With QSGW with the vertex, we obtain for beta-tantalum oxynitride a fundamental gap from vertex-corrected quasiparticle self-consistent GW of 3.47 eV and a minimum direct band gap from QSGW with vertex corrections of 3.72 eV. As measured, it has a band gap of 2.5 eV and a smallest direct gap of 2.67 eV (powder, optical). With QSGW with the vertex, we obtain for chalcopyrite magnesium silicon nitride a fundamental gap from vertex-corrected quasiparticle self-consistent GW of 6.03 eV and a minimum direct band gap from QSGW with vertex corrections of 6.27 eV. Experiment gives MgSiN2 (Pna21) a band gap of 5.6 eV (X-ray emission and absorption) and a smallest direct gap of 6.35 eV (film, optical transmittance). Calculations on monoclinic YInS3 (P21/m) with QSGW with the vertex yield a fundamental gap from vertex-corrected quasiparticle self-consistent GW of 3.74 eV and a minimum direct band gap from QSGW with vertex corrections of 3.78 eV. With QSGW with the vertex, we obtain for orthorhombic Ca2PO3N (Pnma) a fundamental gap from vertex-corrected quasiparticle self-consistent GW of 7.54 eV and a minimum direct band gap from QSGW with vertex corrections of 7.54 eV. With QSGW with the vertex, we obtain for CuHg2GaTe4 (Pmn21) a fundamental gap from vertex-corrected quasiparticle self-consistent GW of 0.78 eV and a minimum direct band gap from QSGW with vertex corrections of 0.78 eV. Calculations on orthorhombic ScInS3 (Cmc21) with QSGW with the vertex yield a fundamental gap from vertex-corrected quasiparticle self-consistent GW of 3.16 eV and a minimum direct band gap from QSGW with vertex corrections of 3.25 eV. Calculations on tetragonal Al2BiAs (I-42d) with QSGW with the vertex yield a fundamental gap from vertex-corrected quasiparticle self-consistent GW of 1.77 eV and a minimum direct band gap from QSGW with vertex corrections of 1.77 eV. With QSGW with the vertex, we obtain for orthorhombic KCdCl3 (potassium cadmium trichloride) (Pnma) a fundamental gap from vertex-corrected quasiparticle self-consistent GW of 6.99 eV and a minimum direct band gap from QSGW with vertex corrections of 7.25 eV. With QSGW with the vertex, we obtain for rhombohedral ZnInGaO4 (indium gallium zinc oxide) (R3m) a fundamental gap from vertex-corrected quasiparticle self-consistent GW of 4.34 eV and a minimum direct band gap from QSGW with vertex corrections of 4.34 eV. In experiments on ZnInGaO4 (R-3m), the band gap is 3.27 eV (powder, optical gap). Calculations on zinc-blende ZnSe (F-43m) with QSGW with the vertex yield a fundamental gap from vertex-corrected quasiparticle self-consistent GW of 3.03 eV and a minimum direct band gap from QSGW with vertex corrections of 3.03 eV. Measurements on it find a band gap of 2.67 eV (cubic, 300 K) and a band gap of 2.8 eV (cubic). Calculations on cubic ordered GaSb0.875P0.125 (F-43m) with QSGW with the vertex yield a fundamental gap from vertex-corrected quasiparticle self-consistent GW of 0.40 eV. With QSGW with the vertex, we obtain for monoclinic Mg2ZnS3 (Cc) a fundamental gap from vertex-corrected quasiparticle self-consistent GW of 5.10 eV and a minimum direct band gap from QSGW with vertex corrections of 5.10 eV.